Computed values

compound, symmetry, case, functional, result, measured
rock-salt VC, Fm-3m, -, DFT (PBE), volume per atom 9.0 Å³/atom, volume = 9.14 Å³/atom (diffraction)
titanium aluminide, No. 187, at 4 GPa, MEAM (force field), wavenumber of the lowest-lying optical phonon at the Brillouin zone centre (negative if imaginary) 236.6 1/cm, -